Calculated properties

BaHfAs2O8 [#12], pressurized to 16 GPa; HSEsol; computed smallest direct gap: 5.619 eV
delafossite LaCuO2 [#166], +2.4% biaxial (0001) strain at constant perpendicular cell length; rev-vdW-DF2; strain energy: 13.99 meV/atom; half-trace of the in-plane stress tensor (compression negative): 4.806 GPa
HfZrS4 [#10], uniaxial strain ε = -2% along [010]; HSE06+D3; computed smallest direct gap: 1.664 eV; strain energy: 4.188 meV/atom; σ (uniaxial, tension positive): -2.844 GPa
Gd3ScO [#221], pressurized to 6 GPa; AM05+U (remark: not the ground state); net magnetization: 4.40 Bohr magnetons per atom
MgTiF6 [#225]; r2SCAN meta-GGA; lowest Γ-point phonon frequency excluding acoustic modes (imaginary reported as negative): -33.18 cm^-1; relative permittivity ε_r (electronic contribution, averaged over directions): 2.138; directionally averaged long-wavelength refractive index: 1.462; n_e − n_o: 0.000
Ag3TiF7 [#8]; r2SCAN meta-GGA; volume per atom: 13.5 Å3/atom
Pt2Si [Immm]; HSE06 hybrid DFT; volume per atom: 14.3 Å3/atom; vs experimental value: Pt2Si (I4/mmm): volume = 15.49 Å³/atom (diffraction)
RuMoSi4C6 [P3m1]; PET-OMat-S (machine-learned potential) (remark: without LO-TO splitting); maximum zone-center phonon frequency (no LO-TO splitting): 798 cm^-1
LaRhSn3 [#107]; vdW-DF-cx; mean density of states in a window of roughly ±0.2 eV centred on E_F: 0.367 states/eV per atom
YZrP2 [#123]; GGA-PBEsol; formation enthalpy: -1.53 eV atom⁻¹
YAlAs2 [#156]; GGA-PBEsol; static dielectric constant: 13.1
Ag2Hf2NbPO10 [#5]; TM; formation enthalpy: -2.41 eV atom⁻¹
CsAuZnTeSe [#12]; BEEF-vdW; volume per atom: 34.6 Å3/atom
Ti2Ge [#139]; r2SCAN+SOC; mean density of states in a window of roughly ±0.2 eV centred on E_F: 0.941 states/eV per atom; total energy with respect to the P-62m structure: 40.86 meV/atom
Cu2ZnGeTe3S [Cm], +2.4% uniaxial strain along [010]; r2SCAN meta-GGA; longest center-to-vertex distance in the S coordination polyhedron: 2.393 Å; avg. transverse strain ε_T: -0.684 %
MgIrZn2 [#139]; HSE06 hybrid DFT; B_0: 130 GPa